DFT results

Task: estimate the vdW-DF2 result for AlInSbBi (#25) ((010) biaxial strain, ε = -0.8%).
Answer: volume 37.4 Å³ per atom

Q: What does PBEsol give for Ti2Ba3O7 (#42)?
A: The volume is 14.0 Å³ per atom.

Task: estimate the PBEsol result for PtNb3Ta (#8).
Answer: volume 17.0 Å³ per atom

Task: estimate the r²SCAN result for Zn3Cd2MgO6 (#156).
Answer: volume 13.2 Å³ per atom

Q: What does SG4 give for WC-type RuB ((10-10) biaxial strain, ε = -2%)?
A: The volume is 9.6 Å³ per atom.

Task: estimate the TM result for ZnMg4O5 (#71) (pressure: 6 GPa).
Answer: volume 9.1 Å³ per atom

Task: estimate the r²SCAN result for Pb3S2BrCl (Cm).
Answer: volume 32.8 Å³ per atom

Task: estimate the SevenNet-l3i5 (machine-learned potential) result for SnBaO3 (#63).
Answer: volume 15.2 Å³ per atom
Experimentally, SnBaO3 (Pm-3m) has a volume of 13.87 Å³/atom (diffraction).